| Crystal | Space group | System | Method | Remark | Result | measured |
|---|---|---|---|---|---|---|
| CrReO₅ | C2/c, No. 15 | - | r2SCAN+rVV10 | - | atomic volume 13.7 A^3/atom | - |
| PbGeF6 | R-3m | - | r²SCAN | - | ρ_calc 6.40 g/cm3; energy relative to the most stable decomposition products -76 meV atom⁻¹; cohesive energy 4.18 eV atom⁻¹ | - |
| RbBiFe2O5 | P4/mmm | - | r2SCAN+U | - | enthalpy of formation -1.60 eV atom⁻¹ | - |
| CsCu2VS4 | Ama2 | - | r2SCAN+rVV10 | - | ΔE for S(s) release 1.12 eV atom⁻¹; weight loss as sulfur in the first decomposition step 9.7 % | - |
| Ta₄Ga₃C₃ | P-3m1, No. 164 | (0001) surface plane | r²SCAN | - | E_surf 0.51 J/m^2 | - |
| AuI₂Br | P-1, No. 2 | - | r2SCAN+rVV10 | - | ρ_calc 6.31 g/cm3; energy relative to the most stable decomposition products 8 meV atom⁻¹; cohesive energy 2.10 eV atom⁻¹ | - |
| K₃Cu₃P₂ | R-3m, No. 166 | - | an optimally tuned hybrid with spin-orbit coupling | - | calculated E_gap 2.32 eV | - |
| PaHfTe₄ | P2/m, No. 10 | - | r2SCAN+rVV10 | the magnetic order is undecided | largest site-resolved magnetic moment 0.81 μB; volume magnetization μ_0M 0.06 T; magnitude of the spin polarization at the Fermi level 84 %; energy of the lowest non-ferromagnetic order relative to the ferromagnetic state 0.0 meV per magnetic atom | - |
| EuCO3 | R-3c | - | r2SCAN+rVV10 | - | magnetic moment 1.40 Bohr magnetons per atom | - |
| Mg₁₆Ti₃Si₅O₃₂ | Pm, No. 6 | - | r2SCANh | - | ρ_calc 3.32 g/cm3; energy relative to the most stable decomposition products 35 meV atom⁻¹ | - |
| CuTa₂Se₄ | Pmc2₁, No. 26 | - | r²SCAN | - | enthalpy of formation -0.79 eV atom⁻¹ | - |
| MnCoGe | F-43m, No. 216 | - | r²SCAN | - | magnetic moment 0.00 Bohr magnetons per atom | MnCoGe (orthorhombic TiNiSi-type, Pnma): saturation moment per atom = 1.287 μB (literature measurement) |
| Na₄NiOF₄ | Pmmn, No. 59 | - | r2SCAN+U | - | enthalpy of formation -2.55 eV atom⁻¹ | - |
| CsAl₃F₁₀ | Immm, No. 71 | - | r2SCAN+rVV10 | - | enthalpy of formation -3.80 eV atom⁻¹ | - |
| K₂VBr₂F₄ | I4/mmm, No. 139 | - | r²SCAN | - | magnetic moment 0.11 Bohr magnetons per atom | - |
| Ti2TaC2 | P63/mmc | - | r²SCAN | - | atomic volume 12.4 A^3/atom | - |
| Ba2Mn3AsP3 | Imm2 | - | r²SCAN | - | largest site-resolved magnetic moment 3.74 μB; volume magnetization μ_0M 0.00 T; energy of the lowest non-ferromagnetic order relative to the ferromagnetic state -514 meV per magnetic atom | - |
| β-BaB₂O₄ | - | - | r²SCAN | - | ρ_calc 3.83 g/cm3; energy relative to the most stable decomposition products -15 meV atom⁻¹; cohesive energy 6.58 eV atom⁻¹ | density = 3.85 g/cm³ (β, calculated from X-ray cell, X-ray diffraction) |
| SnO | P2₁/c, No. 14 | - | rev-vdW-DF2 | - | enthalpy of formation -1.39 eV atom⁻¹ | SnO (P4/nmm): formation enthalpy = -69.1 kcal/mol, or -1.5 eV/atom (298 K) |
| MnFe₃N | P4/mmm, No. 123 | - | r²SCAN | - | largest site-resolved magnetic moment 3.25 μB; volume magnetization μ_0M 0.98 T; magnitude of the spin polarization at the Fermi level 39 %; energy of the lowest non-ferromagnetic order relative to the ferromagnetic state -13 meV per magnetic atom | - |
| Li₂GeO₃ | C2/m, No. 12 | - | r²SCAN | - | atomic volume 8.4 A^3/atom | Li2GeO3 (Cmc21): volume = 10.66 Å³/atom (diffraction) |
| WCoP | P-62m, No. 189 | - | r²SCAN | - | enthalpy of formation -0.36 eV atom⁻¹ | - |
| ErIr3Si2 | Imma | - | PBE | - | atomic volume 16.1 A^3/atom | - |
| LiIrF₄ | P2₁/c, No. 14 | - | r2SCAN+rVV10 | - | enthalpy of formation -2.09 eV atom⁻¹ | - |